{"compound": "zinc aluminum selenide (ZnAl2Se4)", "system": "2D form", "method": "PBEsol", "E_vac − E_VBM [eV]": 4.69}
{"compound": "In2BSb3", "space_group": "P-3m1", "system": "-1% isotropic strain within the (11-20) plane", "method": "r²SCAN", "lattice parameter a [Å]": 3.445, "lattice parameter c [Å]": 13.86, "density [g cm⁻³]": 7.003, "mean nearest-neighbour (NN) spacing [Å]": 2.873, "shortest center-to-vertex distance in the In coordination polyhedron [Å]": 3.324, "distance from indium to the furthest atom in its first coordination sphere [Å]": 3.489}
{"compound": "zinc chromium telluride (ZnCrTe2)", "space_group": "Pmmm", "method": "PBEsol", "remark": "not the ground state", "net spin moment [μB per atom]": 0.00}
{"compound": "rubidium lithium iron oxide (RbLi2FeO3)", "space_group": "Cmcm", "method": "r²SCAN", "net spin moment [μB per atom]": 0.00}
{"compound": "Zr11VO24", "space_group": "Pmm2", "method": "PBE", "net spin moment [μB per atom]": 0.03}
{"compound": "Pb2SbVO6", "space_group": "Amm2", "method": "LDA", "remark": "doubtful: the run may have ended in a false, metastable or unconverged electronic or spin state", "net spin moment [μB per atom]": 0.15}
{"compound": "lead cobalt nitride (Pb2CoN2)", "space_group": "I4/mmm", "method": "RPBE", "remark": "not the ground state", "computed E_g [eV]": 0.00}
{"compound": "cubic Laves phase NbCr2", "system": "+3% isotropic strain within the (001) plane", "method": "WC", "computed E_g [eV]": 0.00}
{"compound": "Ta2Nb2Si3Ge", "space_group": "Pm", "method": "PBEsol", "computed E_g [eV]": 0.00}
{"compound": "C36 Laves phase NbCo2", "method": "r²SCAN", "N(E) within ~0.4 eV of E_F [states/eV per atom]": 1.418}
{"compound": "Ge5Sn", "space_group": "I-4m2", "method": "r²SCAN", "N(E) within ~0.2 eV of E_F [states/eV per atom]": 0.017}
{"compound": "zinc metaphosphate (ZnP2O6)", "space_group": "C2/c", "method": "PBE", "lattice parameter a [Å]": 9.992, "lattice parameter b [Å]": 9.144, "lattice parameter c [Å]": 5.027, "density [g cm⁻³]": 3.426, "mean nearest-neighbour (NN) spacing [Å]": 1.587, "lattice parameter β (conventional cell) [degrees]": 109.5, "measured": "a = 9.734, b = 8.889, c = 4.963 Å (diffraction structure determination, on the paper's own axes); ZnP2O6 (amorphous): density 2.88 g/cm³ (melt-quenched glass)"}
{"compound": "half-Heusler HfPdSn", "method": "PBEsol", "remark": "without LO-TO splitting", "maximum zone-center phonon frequency (no LO-TO splitting) [cm^-1]": 193}
{"compound": "TaW2MoS8", "space_group": "P-6m2", "system": "+1% biaxial strain in the (0001) plane", "method": "PBE+D3(BJ)", "out-of-plane strain normal to (0001) [%]": -0.274}
{"compound": "bismuth iron sulfide (Bi3Fe3S8)", "space_group": "R-3m", "method": "PBE", "volume [A^3/atom]": 23.1}
{"compound": "indium gallium oxide (In3GaO6)", "space_group": "R3", "method": "r²SCAN", "remark": "doubtful", "orientationally averaged effective hole mass (harmonic average) [m₀]": 1.644}